Calculated properties

alpha-zirconium, (11-20) surface plane, 9.6 Å thick | BLYP | theoretical band gap: 0.0 eV; vs measured: bulk Zr (P63/mmc): band gap = 0 eV (a metal, no gap)
Ni3Sn3Bi in Cm | r2SCAN+rVV10 | theoretical band gap: 0.0 eV
rock-salt ZnO in Fm-3m, (001) surface, 12.8 Å film | PBE0@PBE | theoretical band gap: 3.3 eV; vs measured: bulk ZnO (hexagonal): band gap = 3.3 eV (298 K, direct, approximate)
HfO8TiZr2 in I-4, No. 82 | hybrid DFT (HSE06) | theoretical band gap: 5.0 eV
In2Na10S5Se3 in P1, No. 1 | HSE06@PBE | theoretical band gap: 2.7 eV
AlCoNiRu in F-43m, No. 216, (110) surface plane, 4.1 Å thick | DFT (r2SCAN) | theoretical band gap: 0.0 eV
Mg3O2Se in P-3m1, No. 164 | HSEsol | theoretical band gap: 0.0 eV
Ga2ScZr in Pmmm, No. 47, (110) surface plane, 4.8 Å thick | DFT (PBE) | theoretical band gap: 0.0 eV
palladium monosilicide, (001) thin film, thickness t ≈ 12 Å | DFT (r2SCAN) | theoretical band gap: 0.0 eV
1T-platinum diselenide, 2D form, 1L nanosheet | DFT (PBE) | theoretical band gap: 1.4 eV; vs measured: PtSe2 (1T, P-3m1): optical gap = 0.83 eV (few layers, 2 layers, 4.5 K, spectroscopic ellipsometry)
AlLi2O4V in Pmmn, No. 59, (100) surface plane, 10.1 Å thick | HSE06+D3(BJ) | theoretical band gap: 3.0 eV
orthorhombic perovskite calcium ruthenium trioxide, (100) surface plane, 11.1 Å thick | DFT (PBE) | theoretical band gap: 0.0 eV; vs measured: bulk CaRuO3 (Pnma): band gap = 0 eV (a metal, no gap)